Simulation summary

We ran GGA-PBE on ZrCrN2 (zirconium chromium nitride) in P4/mmm and found that its atomic volume is 11 A^3/atom.
When SnTiSrBaO6 in Pmmm is calculated with LDA, the atomic volume is 13 A^3/atom.
When GdFe5Ge7 (gadolinium iron germanide) in Imm2 is calculated with PBE+U, the atomic volume is 15 A^3/atom.
When Al6P2AsSb3 in Pmm2 is calculated with GGA-PBEsol, the E_form is -0.3 eV per atom.
We ran LDA on Ga5AlAs6 (gallium aluminum arsenide) in R3 (remark: doubtful: it includes the strain energy of another functional's geometry) and found that its E_form is -0.3 eV per atom.
We ran GGA-PBEsol on HfZrC2 (hafnium zirconium carbide) in R-3m (under +5.4% shear between [0001] and [1-100]) and found that its mean nearest-neighbor separation is 2.286 Å, its d_min(Zr–first shell) is 2.298 Å and its largest Zr–ligand distance in the first coordination shell is 2.393 Å.
When PdPtGe (palladium platinum germanide) in Amm2 is calculated with PET-MAD-S 1.6 (machine-learned potential), the E_form is -0.5 eV per atom.
We ran GFN1-xTB (tight binding) on SiC in Cm (remark: doubtful: it relaxed to a cell whose proportions differ from the given one's by over 8%) and found that its atomic volume is 11 A^3/atom. In the lab, SiC (R3m) shows a volume of 10.33 Å³/atom (diffraction).